Computed values

GGA-PBEsol run on Fr2GeO3 (Cmce) finished: theoretical min. direct gap = 2.39 eV
r²SCAN run on LuNiZnSi2 (I-4m2) finished: electrical resistivity at 300 K = 11 micro-ohm cm
r²SCAN+U run on Mn2GeO6 (P42/mnm) finished: cell volume per atom = 9 Å³ per atom
r²SCAN+U run on TiV2O7 (P-1) finished: formation energy = -2.6 eV atom⁻¹
HSE06+D3 run on GeSbTe3 (R-3) finished: formation energy = -0.1 eV atom⁻¹
r²SCAN+rVV10 run on ordered In0.25Al0.75Sb (P-43m) finished: ρ = 4.66 g/cm3, ΔE vs. competing phases = 6 meV/atom, atomization energy per atom = 3.36 eV atom⁻¹
r²SCAN run on Ca2OCl2 (C2/c) finished: formation energy = -2.9 eV atom⁻¹
r²SCAN+rVV10 run on K2PrSbS4 (P-1), (001) surface finished: surface energy σ = 0.5 J m-2
perturbation theory (r²SCAN) run on PdSiSe3 (C2/m) finished: optical dielectric constant (AMSET input) = 8.0
linear response in r²SCAN run on beta-SrSi2 (I41/amd), spin-orbit: if heavy finished: λe-ph = 0.39
Boltzmann equation in PET-MAD, on a structure that the potential relaxed and DFT didn't run on Mg2ZnO3 (P-3m1), temperature: 300, grain: 20 finished: direction-averaged κL for 20 nm grains at room temperature from the phonon BTE with an MLIP = 6.48 W/(m K)
r²SCAN+rVV10 run on Pr4InTe3 (Pm-3m) finished: cell volume per atom = 33 Å³ per atom
r²SCAN run on Zn4SeS3 (P-43m), (210) surface finished: surface energy σ = 0.9 J m-2
r²SCAN run on CaCeNb2O8 (C2) finished: formation energy = -3.3 eV atom⁻¹
HSE run on PbDyBi3Si3O13 (P-3) (remark: 4f levels left out) finished: theoretical min. direct gap = 4.86 eV
r²SCAN+rVV10 run on Th2SnN2 (I4/mmm) finished: bulk elastic modulus = 62 GPa
r²SCAN+rVV10 run on Mg6(NO3)(OH)7F4 (P21) finished: shear elastic modulus = 26 GPa, Young's modulus (Y) = 67 GPa
r²SCAN+rVV10 run on LaNb3S6 (P6322) finished: magnetization M = 0.0 μB/atom
r²SCAN run on MgHg2 (P6222) finished: width of the spectral range with hyperbolic behavior = 0.00 eV, CIELAB chroma = 4, CIE 1976 lightness (L*) = 91, CIE a* = -4, b* = -2, minimum ħω_p over polarizations = 4.36 eV
r²SCAN+rVV10 run on TlScSe2 (R-3m) finished: ρ = 6.59 g/cm3, ΔE vs. competing phases = -45 meV/atom, atomization energy per atom = 4.45 eV atom⁻¹
r²SCAN run on 2H-CuScO2 (P63/mmc) finished: cell volume per atom = 13 Å³ per atom [experiment: volume = 12.78 Å³/atom (11 K, diffraction)]
perturbation theory (r²SCAN) run on BaThTe3 (Pnma), temperature: 900, bands: hse06, carriers: holes, doping: 19 finished: optical dielectric constant (AMSET input) = 7.5
r²SCAN+rVV10 run on KCdBSe3 (Cc), (010) facet (remark: perhaps lowered by a distortion) finished: surface energy σ = 0.4 J m-2
GGA-PBEsol run on Fe2CoRh (Fm-3m) finished: minimum eigenvalue of the electron-phonon resistivity tensor ρe-ph at room temperature = 3.92 micro-ohm cm, average transport spin polarization P (phonon scattering only) = 94 %, unsigned mean current spin polarisation with phonon scattering alone = 94 %, highest spin polarisation of the phonon-limited conductivity along any direction = 94 %
r²SCAN+rVV10 run on In3Se2 (R-3m) finished: theoretical bandgap = 0.0 eV
Boltzmann equation in PET-MAD, on a structure that the potential relaxed and DFT didn't run on Ca2CdSb2 (Cmc21), temperature: 300 finished: average fractional linewidth Γ/ω at room temperature from the phonon BTE with an ML potential = 10.23 %
r²SCAN run on LiGaTiGeO6 (P1) finished: electronic contribution to the dielectric constant = 4.06, lowest optical phonon frequency at Γ = 158 cm-1, highest phonon frequency at Γ with the non-analytical term correction = 833 cm-1, ω_min of the polar optical modes = 158 cm-1, zero-frequency birefringence = 1.03
r²SCANh run on La2O2Te (I4/mmm) finished: magnetization M = 0.0 μB/atom
Boltzmann equation in r²SCAN run on aragonite-type SrCO3 finished: relative coherence contribution to the lattice thermal conductivity at room temperature (r2SCAN) = 8.00 %, κL anisotropy (max/min) at room temperature from the r²SCAN phonon BTE = 1.01, minimum over directions of the lattice thermal conductivity κl at room temperature from r2SCAN Boltzmann transport = 3.49 W/(m K), mean fractional phonon linewidth ⟨Γ/ω⟩ at room temperature from r²SCAN = 2.5 %, directionally averaged lattice thermal conductivity κL at room temperature from the r2SCAN phonon BTE = 3.51 W/(m K) [experiment: thermal conductivity = 1.34 W/(m K) (polycrystal, 99% dense, 304 K, steady state)]
r²SCAN+rVV10 run on ZnSiAs2 (P-42c) finished: theoretical min. direct gap = 0.85 eV [experiment: ZnSiAs2 (chalcopyrite, I-42d): smallest direct gap = 2.13 eV (300 K, A transition, pseudodirect material)]
a search for other structures (r²SCAN, from learned potentials' guesses) run on Ba2LaPN4 (P21/m) finished: energy above this phase of the most stable alternative polymorph from a structure search = -29 meV/atom
r²SCAN, for the best-conducting or the mean polarisation run on Cu4MgNiGa2S8 (I-4m2), wavelength: 555, thickness: 200 finished: first plasmon energy Ep (best-conducting or mean polarisation) = 1.66 eV